First-principles data

Task: estimate the vdW-DF3-opt1 result for rhombohedral PtBa2 (R-3m).
Answer: average volume per atom 42 A^3/atom

Task: estimate the DFT (PBEsol) result for trigonal AlHgCsCl6 (P312).
Answer: VRH shear modulus G 5.74 GPa, isotropic Young's modulus in the Voigt–Reuss–Hill (VRH) scheme 15.57 GPa, elastic stiffness c11 32.80 GPa, elastic stiffness c12 20.44 GPa and elastic stiffness c13 11.59 GPa

Task: estimate the PET-OMAD-S (machine-learned potential) result for monoclinic Cu2ScHfSi2 (P2_1/m).
Answer: average volume per atom 15 A^3/atom

Task: estimate the hybrid DFT (HSE06) result for triclinic barium bismuthate (P-1) (remark: doubtful: it includes the strain energy of another functional's geometry).
Answer: E_f -1.8 eV/atom

Task: estimate the SevenNet-l3i5 (machine-learned potential) result for trigonal barium titanium selenide (P3m1) (remark: without LO-TO splitting).
Answer: highest optical phonon frequency at Γ 258 cm⁻¹

Task: estimate the HSE06+D3 result for CuC2N3 (Cmcm) (-2% uniaxial strain along [001]).
Answer: maximum distance from Cu to its first-shell neighbors 1.808 Å

Q: What does hybrid DFT (HSE06) give for KNaCu2S2 (Cm) (Cm order with 64% unlike pairs)?
A: The calculated Eg is 1.4 eV.

Q: What does mTASK give for cubic Y4C3 (I-43d)?
A: The calculated Eg is 1.2 eV.

Q: What does DFT (PBEsol) give for tetragonal Ga4Ru3Mn (P4/mmm) (cell parameters taken from MnFe3Ga4)?
A: The mean nearest-neighbour distance is 2.478 Å and the average Ru-site bond length (8 nearest neighbors) is 2.495 Å.

Task: estimate the rVV10 result for C12H8AuN5O3 (C2) (-1.5% biaxial strain in the (001) plane).
Answer: hole effective mass (harmonic mean over directions) 2.217 m_e, ΔE vs. the undeformed cell 0.828 meV/atom and mean in-plane stress σ∥ (positive = tensile) -0.531 GPa

Q: What does mBEEF give for tetragonal barium tungstate (+2.25% shear deformation between [001] and [110])?
A: The calculated Eg is 5.2 eV.

Task: estimate the hybrid DFT (HSE06) result for triclinic PdSe5SF2 (P1).
Answer: calculated minimum direct band gap 1.910 eV

Q: What does DFT (PBEsol) give for tetragonal Sn3Y (P4/mmm)?
A: The average volume per atom is 25 A^3/atom.

Task: estimate the DFT (r2SCAN) result for TaV2Nb2Si10 (I4/mmm) (at 7.5 GPa).
Answer: N(E) within ~0.4 eV of EF 0.332 states/eV per atom

Task: estimate the DFT (PBEsol) result for monoclinic Ni3Co4Ir (C2/m).
Answer: E_f 0.0 eV/atom

Task: estimate the DFT (r2SCAN) result for tetragonal AuV (P4/mmm).
Answer: average volume per atom 15 A^3/atom

Task: estimate the hybrid DFT (HSE06) result for tetragonal ytterbium tantalate (I4_1/amd).
Answer: density 8.258 g/cc, mean nearest-neighbour distance 1.904 Å, unit cell dimension a 7.128 Å, c-axis lattice parameter 6.617 Å and average Ta-site bond length (4 nearest neighbors) 1.842 Å

Task: estimate the WC+SOC result for hexagonal Ni3W (P6_3/mmc) (+3.6% biaxial strain parallel to (11-20)).
Answer: calculated Eg 0.0 eV

Task: estimate the AM05 result for tetragonal FeSc2Mg (P4/mmm) (-1% biaxial strain parallel to (001)).
Answer: N(E) within ~0.2 eV of EF 0.503 states/eV per atom, ΔE vs. the undeformed cell 1.804 meV/atom and mean in-plane stress σ∥ (positive = tensile) -1.124 GPa

Task: estimate the DFT (r2SCAN) result for monoclinic BiMn2Na3O6 (C2) (ε_biax = +2.25% in the (001) plane, all other strains zero).
Answer: largest atomic spin magnetic moment 3.687 μ_B, ΔE vs. the undeformed cell 9.912 meV/atom and mean in-plane stress σ∥ (positive = tensile) 5.659 GPa

Task: estimate the DFT (PBEsol) result for trigonal barium cobalt tantalate (P-3m1).
Answer: net magnetic moment μ 0.2 μ_B/atom
As measured, it has a saturation moment per atom of 0.1033 μB (hexagonal (trigonal) triple perovskite, powder, 2.1 K, magnetisation isotherm).

Task: estimate the DFT (r2SCAN) result for tetragonal Sr2HFBr2 (P-4m2) (cell parameters taken from Ba2HFBr2) (remark: doubtful).
Answer: hole effective mass (harmonic mean over directions) 1.381 m_e

Task: estimate the PBE0 result for C6H4BrNO3 (P21/c) (at 2 GPa).
Answer: calculated Eg 2.9 eV

Q: What does DFT (PBEsol) give for tetragonal SnNi2La2SiAs2 (P4mm)?
A: The average volume per atom is 21 A^3/atom.

Q: What does DFT (r2SCAN) give for tetragonal ZnCo2W (P4/mmm) (-1.6% biaxial strain parallel to (001))?
A: The average volume per atom is 12 A^3/atom.

Q: What does DFT (r2SCAN) give for tetragonal MoCrO6 (P4/mmm) (under 5 GPa pressure)?
A: The unit cell dimension a is 3.689 Å, the c-axis lattice parameter is 7.318 Å, the density is 4.069 g/cc, the mean nearest-neighbour distance is 1.819 Å, the min. Mo–1NN distance is 1.844 Å and the maximum distance from Mo to its first-shell neighbors is 1.881 Å.

Task: estimate the MS-B86bl result for tetragonal Cr3Mo2 (I4/mmm) (remark: doubtful: it includes the strain energy of another functional's geometry).
Answer: E_f 0.1 eV/atom

Q: What does HSEsol give for triclinic C4H6N4O3Se2 (P-1)?
A: The calculated Eg is 4.2 eV.

Q: What does GAM give for CdGeS2 (P4/mmm)?
A: The average volume per atom is 22 A^3/atom.

Task: estimate the hybrid DFT (HSE06) result for MgScZr (I4mm).
Answer: calculated Eg 0.0 eV

Task: estimate the EAM (force field) result for hexagonal PtPd5 (P-62m).
Answer: average volume per atom 15 A^3/atom

Q: What does DFT (PBEsol) give for monoclinic Al3Te2Se2 (C2/m) (cell parameters taken from Sc3Te2Se2)?
A: The N(E) within ~0.2 eV of EF is 0.232 states/eV per atom, the VRH shear modulus G is 26.83 GPa, the isotropic Young's modulus in the Voigt–Reuss–Hill (VRH) scheme is 65.28 GPa, the ν (Hill average) is 0.216, the longitudinal wave velocity of the polycrystalline aggregate is 3.910 km/s and the aggregate shear-wave velocity VS is 2.352 km/s.